{"compound": "RbCN", "space_group": "Pmmn", "method": "DFT-r2SCAN", "static ε_r": 4.5}
{"compound": "GaAlSe2", "space_group": "I4/mcm", "method": "DFT-HSE06", "length of lattice vector a [angstrom]": 7.815, "lattice parameter c [angstrom]": 6.208, "volumetric mass density [g/cm3]": 4.461, "average nearest-neighbor distance ⟨d_NN⟩ [angstrom]": 2.578, "shortest Al nearest-neighbour distance [angstrom]": 2.402, "longest Al bond length in the first coordination shell [angstrom]": 2.402}
{"compound": "MgInF5", "space_group": "No. 71", "method": "MS0", "median of the energy distribution of optical transitions [eV]": 13.47}
{"compound": "RhNi4", "space_group": "No. 139", "system": "(001)-plane biaxial strain: -2%", "method": "DFT-PBEsol", "length of lattice vector a [angstrom]": 2.483, "lattice parameter c [angstrom]": 17.79, "volumetric mass density [g/cm3]": 10.23, "average nearest-neighbor distance ⟨d_NN⟩ [angstrom]": 2.456, "shortest Ni nearest-neighbour distance [angstrom]": 2.442, "longest Ni bond length in the first coordination shell [angstrom]": 2.572}
{"compound": "La2Cr3Si", "space_group": "No. 194", "system": "using the U2Cr3Si cell parameters", "method": "MS0", "near-Fermi-level density of states (DOS, window half-width ≈ 0.4 eV) [states/eV per atom]": 0.982}
{"compound": "tilasite (CaMgAsO4F)", "method": "DFT-r2SCAN", "directional harmonic mean hole mass ⟨1/m_h*⟩⁻¹ [m_0]": 4.381}
{"compound": "Pd2Ni3In2", "space_group": "No. 12", "method": "MACE-MPA-0 (machine-learned potential)", "incompressibility [GPa]": 130}
{"compound": "W2VO6", "space_group": "P42/mnm", "method": "DFT-r2SCAN", "transverse elastic wave velocity in the polycrystal [km/s]": 3.807, "Debye temperature from elastic constants [K]": 572.6}
{"compound": "ordered NbVRuAl0.75Ga0.25", "space_group": "No. 215", "system": "using the Nb4Mn4Ru4Al3Ga cell parameters", "method": "DFT-PBEsol", "near-Fermi-level density of states (DOS, window half-width ≈ 0.4 eV) [states/eV per atom]": 0.595, "degree of spin polarisation around E_F [%]": 3.45, "highest spin moment of any atom [μ_B]": 1.881}
{"compound": "CoNiSi", "space_group": "No. 194", "method": "DFT-r2SCAN", "calculated E_g [eV]": 0.00}
{"compound": "C13H10N4Se5", "space_group": "No. 5", "method": "rVV10", "formation energy from the elements [eV/atom]": 0.11}
{"compound": "CaH4O2Br2", "space_group": "No. 12", "method": "DFT-PBEsol", "volumetric mass density [g/cm3]": 2.364, "average nearest-neighbor distance ⟨d_NN⟩ [angstrom]": 1.422, "unit cell dimension b [angstrom]": 9.032, "lattice parameter c [angstrom]": 4.210, "⟨d_NN⟩ (Ca site, 2-fold coordination) [angstrom]": 2.290}
{"compound": "ordered Zr0.5Ti0.5O2", "space_group": "No. 113", "system": "-1% [001] uniaxial strain", "method": "rigid-ion Morse (force field)", "volume [Å³/atom]": 11.6}
{"compound": "TaWS2Te2", "space_group": "No. 156", "system": "(0001)-plane biaxial strain: -3.6%", "method": "DFT (LDA)", "remark": "doubtful: the average over energy may be far from the value at the Fermi level itself, and can even change the other way", "near-Fermi-level density of states (DOS, window half-width ≈ 0.4 eV) [states/eV per atom]": 0.510}
{"compound": "La4FeCuCo2Ge8", "space_group": "No. 8", "method": "SevenNet-0 (machine-learned potential)", "volume [Å³/atom]": 19.7}
{"compound": "CH6N4O4", "space_group": "No. 14", "system": "under an applied pressure of 8 GPa", "method": "r2SCAN+D3(BJ)", "directional harmonic mean hole mass ⟨1/m_h*⟩⁻¹ [m_0]": 2.137}
{"compound": "CaGe2S3", "space_group": "No. 164", "method": "SevenNet-0 (machine-learned potential)", "C11 [GPa]": -137.6, "C12 [GPa]": 307.6, "C13 [GPa]": 49.69, "C33 [GPa]": 73.65, "C44 [GPa]": -277.2}
{"compound": "Y3TiCo8", "space_group": "No. 160", "method": "PET-OMat-S (machine-learned potential)", "volume [Å³/atom]": 14.5}
{"compound": "kotulskite (palladium monotelluride)", "space_group": "No. 194", "system": "+2.25% shear, axes [1-100] and [0001]", "method": "DFT-PBEsol", "near-Fermi-level density of states (DOS, window half-width ≈ 0.2 eV) [states/eV per atom]": 0.475, "average Fermi velocity [10⁵ m/s]": 5.982, "E(ε) − E(0) [meV per atom]": 0.523, "τ_shear [GPa]": 0.458}
{"compound": "TeSeO4", "space_group": "No. 5", "method": "rev-vdW-DF2", "volume [Å³/atom]": 15.6, "expt.": "TeSeO4 (P1): volume = 15.14 Å³/atom (diffraction)"}
{"compound": "C3H5N9", "space_group": "P-1", "system": "+1.5% biaxial strain in the (001) plane", "method": "DFT (LDA)", "calculated E_g [eV]": 3.23}
{"compound": "VMnIr2", "space_group": "No. 123", "method": "WC", "remark": "doubtful: it includes the strain energy of another functional's geometry", "formation energy from the elements [eV/atom]": -0.41}
{"compound": "RhAgPtNiAl4", "space_group": "No. 47", "method": "DFT (LDA)", "volume [Å³/atom]": 13.4}
{"compound": "SrAlB2O6", "space_group": "No. 148", "method": "MACE-MPA-0 (machine-learned potential)", "volume [Å³/atom]": 11.5}
{"compound": "Ti6Al2O", "space_group": "Fm-3m", "system": "on the lattice of Ti6In2O", "method": "DFT-r2SCAN", "average nearest-neighbor distance ⟨d_NN⟩ [angstrom]": 2.339, "⟨d_NN⟩ (Al site, 12-fold coordination) [angstrom]": 2.950}
{"compound": "Ca2Ni4AgP3", "space_group": "No. 115", "method": "DFT-PBEsol", "formation energy from the elements [eV/atom]": -0.69}
{"compound": "Sr7In3O2", "space_group": "Cmmm", "system": "-1% uniaxial strain along [100]", "method": "DFT-PBEsol", "volume [Å³/atom]": 27.6}
{"compound": "Cu2HgSiSeTe3", "space_group": "No. 8", "system": "(100)-plane biaxial strain: +1%", "method": "DFT-PBEsol", "volume [Å³/atom]": 26.3}
{"compound": "MnPb2", "space_group": "No. 140", "method": "DFT-PBEsol", "remark": "not the ground state", "Poisson's ratio (Hill)": 0.256, "polycrystalline P-wave velocity [km/s]": 2.635, "transverse elastic wave velocity in the polycrystal [km/s]": 1.509, "Debye temperature from elastic constants [K]": 177.1}
{"compound": "FePtSi", "space_group": "No. 194", "method": "DFT (LDA)", "calculated E_g [eV]": 0.00}
{"compound": "ordered Mg6ZnIn1.5Ga0.5", "space_group": "No. 174", "system": "(10-10)-plane biaxial strain: +3%", "method": "DFT-r2SCAN", "near-Fermi-level density of states (DOS, window half-width ≈ 0.4 eV) [states/eV per atom]": 0.370, "E(ε) − E(0) [meV per atom]": 9.292, "mean in-plane normal stress in the tension-positive convention [GPa]": 2.190}
{"compound": "NbMoRuIr", "space_group": "F-43m", "method": "DFT-PBEsol", "near-Fermi-level density of states (DOS, window half-width ≈ 0.2 eV) [states/eV per atom]": 1.654, "average Fermi velocity [10⁵ m/s]": 2.513, "degree of spin polarisation around E_F [%]": -7.20, "highest spin moment of any atom [μ_B]": 0.155}